Simulation summary

cesium rubidium iodide (CsRbI3) (space group Cmmm) was studied in r2SCAN+rVV10, where its energy of formation equals -1.32 eV per atom.
lithium tetrahydroberyllate (space group Pmn21) was studied in r2SCAN, for one domain at 0 K, where its size of the longitudinal piezoelectric coefficient d along c equals 21.0 pC/N.
Cs2Zn10P3I13 (space group Cm) (temperature: 300) was studied in Boltzmann equation in PET-MAD, on a structure that the potential relaxed and DFT didn't, where its mean lattice thermal conductivity at 300 K by the Boltzmann equation in a learned potential equals 0.29 W/(m K), its lattice thermal conductivity in its best direction at 300 K by the Boltzmann equation in a learned potential equals 0.31 W/(m K), its lattice thermal conductivity in its worst direction at 300 K by the Boltzmann equation in a learned potential equals 0.27 W/(m K), its ratio of the best direction's lattice thermal conductivity to the worst's at 300 K by the Boltzmann equation in a learned potential equals 1.11, its mean lattice thermal conductivity with one isotope of each element at 300 K by the Boltzmann equation in a learned potential equals 0.30 W/(m K) and its mean width of the phonons, as a share of their frequency, at 300 K by the Boltzmann equation in a learned potential equals 4.9 %.
sodium oxide (space group P42/mnm) (gap: G0W0) was studied in the Bethe-Salpeter equation (on r2SCAN's bands), where its binding energy of the lowest singlet exciton by the Bethe-Salpeter equation equals 0.507 eV, its separation of the first bright exciton from the lowest singlet equals 0.000 meV, its separation of the lowest singlet from the first that isn't dark equals 0.000 meV, its total oscillator strength of the first bright exciton equals 0.54 per nm³, its best-polarised oscillator strength of the first bright exciton equals 1.6 per nm³ and its height of the lowest singlet exciton above the lowest triplet equals 52.3 meV.
Within r²SCAN, the Ta-Au-Al compound Ta6AuAl (space group Pm-3) is found to have a volume of 17.5 Å³ per atom.
rubidium bismuth aluminum oxide (Rb2Bi2Al2O7) (space group P-3m1) was studied in r²SCAN, where its net moment equals 0.00 μB per atom.
Ba9H4F14 (space group I4mm) was studied in HSE, where its computed least direct gap equals 4.98 eV.
iron gallium nitride (Fe7GaN8) (space group F-43m) was studied in r²SCAN, where its mean electron mass equals 1.78 electron masses.
Within r2SCAN+rVV10, sodium indium telluride (NaInTe) (space group Cmcm) is found to have a density of 4.69 g/cm³, an energy above competing phases of 7 meV/atom and a cohesive energy of 2.80 eV/atom.
calcium cobalt scandium oxide (Ca3CoScO6) (space group R-3c) was studied in r²SCAN, where its net moment equals 0.00 μB per atom.
Within r2SCAN+rVV10, rhombohedral calcium uranate is found to have a static permittivity of 17.5.
Within GGA-PBEsol, LaNiO3 (space group R-3c) is found to have a volume of 10.9 Å³ per atom. Measurements on it find a volume of 11.25 Å³/atom (diffraction).